Calculated properties

Within HSE06, Bi2CeLi3 (P-3m1) is found to have a largest spin moment on one atom of 0.992 μB.

Within LDA+U, Pt2MnO6 (P-31m) is found to have a largest spin moment on one atom of 3.220 μB.

Within PBEsol+U, Zn-kapellasite (H6Cu3ZnO6Cl2) is found to have a largest spin moment on one atom of 0.700 μB.

Within mTASK, a neutral Na vacancy in Mg2NaRbP2 (P4mm) (supercell size: 24 atoms) is found to have a largest spin moment on one atom of 0.083 μB.

Within HSE06, a FeTlBr4(0 0 1) slab (Pnna) (t_film = 15.2 Å) (remark: not the ground state) is found to have a largest spin moment on one atom of 4.003 μB.

A neutral Ni vacancy in AuNi4Yb (F-43m) (supercell size: 24 atoms) was studied in PBEsol, where its largest spin moment on one atom equals 0.423 μB.

Within optB88-vdW, LiSc2RuO6 (P21/c) (remark: not the ground state) is found to have a largest spin moment on one atom of 1.812 μB.

Within PBEsol+SOC, FeTl3Cl5 (Fmmm) is found to have a largest spin moment on one atom of 3.345 μB and a largest orbital moment on one atom, in size of 0.146 μB.

Zr substituting for Ba (6-fold site) in Ba3V2O8 (R-3m) (16.7% Zr) was studied in HSE06 (remark: doubtful: two programs disagree under PBEsol), where its largest spin moment on one atom equals 1.558 μB.

Within r2SCAN, a σ-nickel pyrophosphate(0 1 0) slab (t_film = 14.7 Å) (remark: not the ground state) is found to have a largest spin moment on one atom of 1.734 μB.

RuLa2LiO6 (C2/m) was studied in TM (remark: not the ground state), where its largest spin moment on one atom equals 1.936 μB. In experiments on RuLa2LiO6 (P21/c), the ordered moment is 2.2 μB (powder, for Ru, neutron diffraction).

Sr substituting for K in CsK2ScP2O8 (P-3m1) (1 in 4) was studied in PBEsol, where its largest spin moment on one atom equals 0.375 μB.

Within r2SCAN, Sr4TiRuO8 (Cmmm) (remark: doubtful: two programs disagree under PBEsol) is found to have a largest spin moment on one atom of 1.430 μB.

Within N12, a neutral Co vacancy in Ga2CoIr2FeHf2 (P-4m2) (supercell size: 32 atoms) is found to have a largest spin moment on one atom of 0.842 μB.

Sc replacing Mo in MoNbBa2O6 (Fm-3m) (on 1 of 4 sublattice sites) was studied in r2SCAN, where its largest spin moment on one atom equals 1.721 μB.

Within HISS, P substituting for N (site 1 of 3) in Hf3Cr2C2N3 (R3m) (1 in 12) is found to have a largest spin moment on one atom of 2.708 μB.

Within HISS, a (10-10) slab of CsMnBr3 (cesium manganese bromide) (P6_3/mmc) (t_film = 19.6 Å) (remark: not the ground state) is found to have a largest spin moment on one atom of 4.692 μB.

Within PBEsol, a CoScCs2Br6(10-10) slab (P-3m1) (t_film = 13.1 Å) is found to have a largest spin moment on one atom of 1.856 μB.

Within rVV10, a free-standing 2D crystal of Mn2CdBr6 (P-31m) (thickness 1 layer) is found to have a largest spin moment on one atom of 4.524 μB.

Within LDA+U, CrTlBF6 (P1) is found to have a largest spin moment on one atom of 3.753 μB.

Within HSE06, VHf3CN3 (Amm2) is found to have a largest spin moment on one atom of 1.615 μB.

Co replacing Fe in FeRbCs2F6 (Fm-3m) (on 1 of 4 sublattice sites) was studied in HSE06, where its largest spin moment on one atom equals 4.351 μB.

Within PBEsol, Ni2GeO4 (nickel germanate) (I4_1/amd) is found to have a largest spin moment on one atom of 1.538 μB. Experiment gives Ni2GeO4 (spinel, Fd-3m) an ordered moment of 2.2 μB (for Ni, neutron diffraction).

LaCrP2O8 (P-3) was studied in WC, where its largest spin moment on one atom equals 2.734 μB.